Calculated properties

Formula  Symmetry  Case  Method  Remark  Result  experiment
sphalerite-type CdSe  -  (110) in-plane biaxial strain of +1.6%  mBEEF  -  calculated lowest direct band-gap energy E_dir 1.095 eV  unstrained CdSe (zincblende, F-43m): band gap = 1.7 eV (300 K)
Ni2SiO4  Fd-3m  -1.5% uniaxial strain along [111]  MVS  -  highest spin magnetic moment among all atomic sites 1.673 μ_B  unstrained Ni2SiO4 (Pnma): ordered moment = 2.03 μB (for Ni, 2 K, neutron powder diffraction)
Nb2GaAlO8  #8  [001] axis strained uniaxially by +1%  PET-MAD-S 1.6+D3(BJ) (machine-learned potential)  -  E_strain 0.809 meV/atom; uniaxial normal stress (compression negative) 2.162 GPa  -
NbMoCN  #12  -  MACE-MPA-0 (machine-learned potential)  -  K_0 239 GPa  -
C8H4N2  P21/c  at 3 GPa  non-SCC DFTB+LJ (tight binding)  -  hole effective mass (harmonic mean over directions) 3.543 m_e  -
Nb2WSi3C6  P3m1  +6.75% shear strain between [11-20] and [0001]  r2SCAN  -  average nearest-neighbor distance ⟨d_NN⟩ 1.940 Å; shortest C nearest-neighbour distance 1.893 Å; longest C bond length in the first coordination shell 2.170 Å  -
SnS2  #166  [1-100] axis strained uniaxially by +1.2%  LDA  -  volume per atom 22.5 Å^3/atom  -
Ge3Se2S  #38  (001) in-plane biaxial strain of -0.8%  rev-vdW-DF2  -  volume per atom 22.8 Å^3/atom  -
InCeOSe2  #129  -  r2SCAN+SOC  -  density of states within about 0.2 eV of the Fermi energy 0.716 states/eV per atom; highest spin magnetic moment among all atomic sites 0.582 μ_B; magnitude of the largest atomic orbital magnetic moment 0.094 μ_B  -
Pt3Hf2Ca  #123  -  PET-OMat-S (machine-learned potential)  -  volume per atom 20.0 Å^3/atom  -
GeSi6C3  R3m  -  rev-vdW-DF2  doubtful: the cells may differ in a second way, such as a distortion that only some of them made, so their differences needn't come from the stated change  volume per atom 14.2 Å^3/atom  -
Al3AuO6  P-1  -  MACE-MPA-0 (machine-learned potential)  without LO-TO splitting  highest Γ-point phonon frequency 737 cm⁻¹  -
PtCr2WC  #123  (001) in-plane biaxial strain of +0.5%  PBEsol+SOC  -  net magnetic moment μ 0.00 μ_B/atom  -
CuRhF6  #8  -  LDA  -  net magnetic moment μ 0.19 μ_B/atom  -
C10F8  P21/c  at 1.5 GPa  r2SCAN+D3(BJ)  -  longest C bond length in the first coordination shell 1.432 Å; relative change in volume ΔV/V_0 -9.211 %  -
NbMo4N4  #87  -  PBEsol  -  lowest optical phonon frequency at Γ (imaginary shown as negative) -133.4 cm⁻¹  -
ordered In0.4Al0.6P  #160  (0001) in-plane biaxial strain of +1%  TPSS  -  calculated band-gap energy 1.24 eV  -
K2TaNbO6  Cm  -  PBEsol  -  calculated band-gap energy 2.07 eV  KTa0.5Nb0.5O3 (alloy): band gap = 3.6 eV
Pt2CoSc3  #123  (001) in-plane biaxial strain of +0.75%  PBEsol  -  ε_zz (z normal to the (001) plane) -0.876 %  -
AgH2OCl  #51  (001) in-plane biaxial strain of -1%  PET-MAD-S 1.6 (machine-learned potential)  -  volume per atom 14.1 Å^3/atom  -
K2ZrTaC6  Fm-3m  -  r2SCAN  -  mass density 4.207 g/cm^3; average nearest-neighbor distance ⟨d_NN⟩ 2.322 Å; cell parameter a 8.737 Å; average nearest-neighbor distance at the 2-coordinate C site 2.184 Å  -
LuGa2Al4P7  Imm2  at 1 GPa  CHGNet 0.3.0 (machine-learned potential)  -  volume per atom 21.5 Å^3/atom  -
Al2In3AsSb4  #44  -  r2SCAN+D3(BJ)  -  calculated band-gap energy 0.61 eV  -
MoFeCo4Al2  R-3m  -  MACE-MPA-0 (machine-learned potential)  -  ΔH_f -0.26 eV atom⁻¹  -